First-principles data

When In2NbCl4F2 in C2/m is calculated with r2SCAN+rVV10, the mean atomic volume is 23 Å³ per atom.
When Y<sub>3</sub>IrSi<sub>2</sub> in #62 is calculated with DFT-r2SCAN, the mean atomic volume is 23 Å³ per atom.
We ran DFT-r2SCAN on Ca<sub>3</sub>Ag<sub>7</sub>Ge<sub>4</sub> in #44 and found that its mean atomic volume is 20 Å³ per atom.
When Na<sub>3</sub>Tb<sub>3</sub>ZrS<sub>8</sub> in #166 is calculated with DFT-r2SCAN, the mean atomic volume is 24 Å³ per atom.
In experiments on ThSi (Pnma), the volume is 24.08 Å³/atom (diffraction). We ran DFT-r2SCAN on ThSi in Pnma and found that its mean atomic volume is 24 Å³ per atom.
We ran r2SCAN+rVV10 on C20H13F3N2O2 in P-1 and found that its mean atomic volume is 10 Å³ per atom.
As measured, CuC3H6S3I (P-1) has a volume of 15.49 Å³/atom (293 K, diffraction). When CuC<sub>3</sub>H<sub>6</sub>S<sub>3</sub>I in #2 is calculated with r2SCAN+rVV10, the mean atomic volume is 15 Å³ per atom.
When Tl<sub>2</sub>AgAuTe<sub>2</sub> in #187 is calculated with r2SCAN+rVV10, the mean atomic volume is 29 Å³ per atom.